How well do first-principles methods describe hexagonal MoTe2?

Band gap
- calculated, GW (G0W0@PBEsol): 0.96 eV
- calculated, BEEF-vdW: 0.87 eV
- calculated, GW (G0W0@LDA): 0.99 eV
- calculated, PBEsol+DMFT: 0.77 eV
- calculated, LDA: 0.69 eV
- calculated, GW (G0W0@r2SCAN): 1.07 eV
- calculated, G0W0@r2SCAN, by G0W0, as the ionisation rates use it: 1.06 eV
- calculated, evGW0@PBEsol: 0.99 eV
- calculated, HSE06: 1.19 eV
- calculated, PBE: 0.73 eV
- calculated, optB88-vdW: 0.74 eV
- calculated, GW (G0W0@PBE): 0.97 eV
- calculated, r²SCAN: 0.88 eV
- calculated, HSE06 with spin-orbit coupling: 1.15 eV
- experiment: 1.0 eV (indirect, bulk)
- experiment: 0.88 eV (2H, 300 K, infrared measurement at ambient conditions)
- experiment: 0.96 eV (2H (alpha), 77 K, scanning tunneling spectroscopy)
- experiment: 0.83 eV (2H hexagonal)

Lattice constant a
- calculated, r2SCAN+rVV10: 3.546 Å
- calculated, rVV10: 3.598 Å
- calculated, rev-vdW-DF2: 3.534 Å
- experiment: 3.519 Å (2H, slightly Te-deficient, MoTe2-x with x 0.01-0.1)
- experiment: 3.51 Å (C7)
- experiment: 3.519 Å (2H hexagonal, powder, 300 K, X-ray pair distribution function refinement)